Calculated properties

Within r2SCAN, Ru substituting for In (RuIn) (site 4 of 6) in In₃P₂As [Cm, No. 8] (5.56% Ru) is found to have a unit cell dimension a of 15.54 Å, a b of 4.199 Å, a cell parameter along the c axis of 10.01 Å, a mean dopant-site bond length (CN = 4) of 2.312 Å and a ΔV_atom/V_atom of -1.624 %.
Within PBE, tungsten trioxide (WO₃) [P4/nmm, No. 129] is found to have a unit cell dimension a of 5.343 Å and a cell parameter along the c axis of 4.015 Å. As measured, it has a = 5.25, c = 3.915 Å (α (tetragonal), phase stable 720 to 900 C).
Within PBEsol, IrPdGe [P4/nmm] is found to have a unit cell dimension a of 3.839 Å, a cell parameter along the c axis of 6.272 Å, a density ρ of 13.34 g/cm^3, an average nearest-neighbor distance of 2.418 Å and a shortest interatomic distance of 2.387 Å.
Within r2SCAN, Mo₂WTaSi₈ [Pmmm, No. 47] is found to have a unit cell dimension a of 3.215 Å, a b of 6.455 Å and a cell parameter along the c axis of 7.904 Å.
C substituting for Ge (CGe) (site 4 of 4) in Ge₂Si₅ [Imm2, No. 44] (1 in 8) was studied in r2SCAN, where its unit cell dimension a equals 3.830 Å, its b equals 3.832 Å, its cell parameter along the c axis equals 37.77 Å, its mean dopant-site bond length (CN = 4) equals 2.007 Å and its ΔV_atom/V_atom equals -4.760 %.
Sr substituting for Ba (SrBa) in cubic barium stannate (1 in 7) was studied in PBEsol, where its unit cell dimension a equals 4.116 Å, its mean dopant-site bond length (CN = 12) equals 2.878 Å and its ΔV_atom/V_atom equals -0.632 %.
Pb substituting for In (PbIn) in ordered Sc₀.₇₅In₀.₂₅N [P4/mmm, No. 123] (1 in 4) was studied in PBEsol, where its unit cell dimension a equals 3.202 Å, its cell parameter along the c axis equals 9.166 Å, its mean dopant-site bond length (CN = 6) equals 2.352 Å and its ΔV_atom/V_atom equals 1.585 %.
In substituting for Sn (InSn) (site 1 of 2) in ordered Mg₀.₅Cd₀.₅SnO₃ [R3, No. 146] (1 in 8) was studied in r2SCAN, where its unit cell dimension a equals 5.398 Å, its cell parameter along the c axis equals 14.43 Å, its mean dopant-site bond length (CN = 6) equals 2.171 Å and its ΔV_atom/V_atom equals 0.497 %.
rock salt tungsten carbide was studied in PBEsol, where its unit cell dimension a equals 4.350 Å, its density ρ equals 15.80 g/cm^3, its average nearest-neighbor distance equals 2.175 Å and its mean separation ⟨d⟩ between tungsten and its 6 closest neighbors equals 2.175 Å. In experiments on it, a = 4.25 Å (β, B1 (rock-salt), spark-prepared under oil). In experiments on WC (simple hexagonal, P-6m2), the density is 15.7 g/cm³.
zirconium nitride (ZrN) [P6₃/mmc, No. 194] was studied in PBE, where its unit cell dimension a equals 3.194 Å, its cell parameter along the c axis equals 5.495 Å, its density ρ equals 7.199 g/cm^3, its average nearest-neighbor distance equals 2.299 Å and its shortest interatomic distance equals 2.299 Å. As measured, ZrN (phase not stated) has a density of 7.09 g/cm³ (cubic).
Within r2SCAN, LiPdGa2 [Fm-3m] is found to have a unit cell dimension a of 6.111 Å. Measurements on it find a = 6.055 Å (diffraction).
Within PBE, CuCoSi₂ [Pmn2₁, No. 31] is found to have a unit cell dimension a of 3.390 Å, a b of 5.210 Å, a cell parameter along the c axis of 5.693 Å, a density ρ of 5.902 g/cm^3, an average nearest-neighbor distance of 2.294 Å and a shortest interatomic distance of 2.282 Å.
Ge substituting for Al (GeAl) in ordered ScIn₀.₅Al₀.₅O₃ [R3, No. 146] (1 in 4) was studied in LDA, where its unit cell dimension a equals 5.197 Å, its cell parameter along the c axis equals 13.81 Å, its mean dopant-site bond length (CN = 6) equals 1.924 Å and its ΔV_atom/V_atom equals 1.080 %.
P substituting for As in tetragonal BaNi2As2 [I4/mmm] (10% P) was studied in PBEsol, where its unit cell dimension a equals 4.077 Å, its cell parameter along the c axis equals 11.52 Å, its mean dopant-site bond length (CN = 4) equals 2.191 Å and its ΔV_atom/V_atom equals -0.764 %.
Within PBE, Cl substituting for S (ClS) (6-fold site) in CsSbS₂ [P2₁/c, No. 14] (6.25% Cl) is found to have a unit cell dimension a of 8.063 Å, a b of 9.867 Å, a cell parameter along the c axis of 7.334 Å, a mean dopant-site bond length (CN = 2) of 3.239 Å and a ΔV_atom/V_atom of 1.737 %.
Within PBEsol, Zr substituting for In in AuInTe2 [P3m1] (1 in 9) is found to have a unit cell dimension a of 4.549 Å, a cell parameter along the c axis of 7.312 Å, a mean dopant-site bond length (CN = 4) of 2.786 Å and a ΔV_atom/V_atom of -0.244 %.